DFT results

When H2P2ZrO6 (P-3m1) is measured, the volume is 12.89 Å³/atom (diffraction). With rVV10, we obtain for H2P2ZrO6 (P-3m1) a volume of 12.8 Å³/atom.
With GGA-PBEsol, we obtain for Ag₈Ba₂HgZn (P6̄m2) a volume of 21.9 Å³/atom.
Measurements on Fe3Ge (P63/mmc) find a volume of 12.21 Å³/atom (diffraction). With PET-OMat-S (machine-learned potential), we obtain for Fe₃Ge (Pm3̄n) a volume of 12.0 Å³/atom.
With BEEF-vdW, we obtain for Cl₂Kr (P4₂/mnm) a volume of 49.1 Å³/atom.
With PET-OMat-S (machine-learned potential), we obtain for VMoN2 (P312) a volume of 9.4 Å³/atom.
Calculations on N₄TiVZr₂ (I4/mmm) with GGA-PBEsol (remark: not the ground state) yield a volume of 10.6 Å³/atom.
As measured, Au3Cu (Pm-3m) has a volume of 15.58 Å³/atom (diffraction). With HSE06, we obtain for Au3Cu (I4/mmm) a volume of 16.3 Å³/atom.
With vdW-DF3-opt2, we obtain for Mo₃Nb (P4₂/mmc) a volume of 16.3 Å³/atom.